DFT results

formula  symmetry  case  experiment  functional  volume per atom [A^3/atom]
TiTaAl6  Cmmm  -3% biaxial strain in the (010) plane  -  PBE  15.2
hexagonal HgZnS2 (mercury zinc sulfide)  P63mc, No. 186  -  -  PBEsol  22.2
trigonal InGa2Sb3 (indium gallium antimonide)  P3m1, No. 156  P = 1.5 GPa  -  r2SCAN  30.1
orthorhombic Hf-Ta compound HfTa3  Cmmm, No. 65  +3% axial strain in the [001] direction  -  PBEsol  18.7
rhombohedral Pr2Ni17B3 (praseodymium nickel boride)  R-3m, No. 166  -  -  PBE  12.2
LiCdH2  P4/mmm  -  -  r2SCAN  11.9
In2NP  P-3m1  -  -  PET-OMat-S (machine-learned potential)  17.3
tetragonal SRO  I4/mcm, No. 140  (110) biaxial strain, ε = +1.5%  unstrained SrRuO3 (Pnma): volume = 12.08 Å³/atom (diffraction)  MACE-MPA-0 (machine-learned potential)  12.7